Calculated properties

formula, symmetry, experimental value, theory, remark, result
alpha-BeSO₄, -, "a = 4.493, c = 6.894 Å (tetragonal)", DFT (r2SCAN), -, a-axis length 4.494 angstrom; c 6.913 angstrom
MnPS3, C2/m, "a = 6.078, b = 10.533, c = 6.789 Å (monoclinic layered, single crystal, single-crystal XRD, on the paper's own axes)", DFT-LDA, -, a-axis length 6.284 angstrom; unit cell dimension b 9.317 angstrom; c 6.073 angstrom; lattice angle β 110.77 degrees
HgSO₄, No. 31, "a = 6.572, b = 4.778, c = 4.812 Å (diffraction, on the paper's own axes)", rev-vdW-DF2, -, a-axis length 6.628 angstrom; unit cell dimension b 4.828 angstrom; c 4.887 angstrom
Sr-åkermanite (Sr₂MgSi₂O₇), -, "a = 8.011, c = 5.164 Å (293 K, diffraction)", r2SCAN+rVV10, -, a-axis length 7.988 angstrom; c 5.140 angstrom
zinc-blende BP, -, "a = 4.538 Å (sphalerite, 298 K, low-temperature form)", DFT (r2SCAN), -, a-axis length 4.537 angstrom
CsCuZrS₃, No. 63, "a = 3.781 Å (single crystal, 293 K, single-crystal X-ray diffraction, on the paper's own axes)", DFT-LDA, -, a-axis length 3.693 angstrom; unit cell dimension b 14.975 angstrom; c 9.630 angstrom
B11 TiAu, P4/nmm, "a = 3.33 Å (TiCu type (B11), room-temperature phase)", RPBE, -, a-axis length 3.376 angstrom; c 6.175 angstrom
ScCl₃, No. 148, "a = 6.384, c = 17.78 Å (BiI3 type)", PBE0, -, a-axis length 6.453 angstrom; c 20.287 angstrom
Cu₂ZnGeSe₄, No. 82, "a = 5.607, c = 11.04 Å (powder XRD)", DFT (PBE), -, a-axis length 5.669 angstrom; c 11.266 angstrom
anglesite (PbSO4), Pnma, "a = 8.48 Å (synchrotron powder XRD, on the paper's own axes)", revPBE+D3, D3 may have made this false, a-axis length 8.594 angstrom; unit cell dimension b 5.473 angstrom; c 7.089 angstrom
D022 VNi3, I4/mmm, "a = 3.543, c = 7.221 Å", DFT (PBE), -, a-axis length 3.530 angstrom; c 7.211 angstrom
HoPt₂, No. 227, a = 7.586 Å (diffraction), B3LYP, -, a-axis length 7.717 angstrom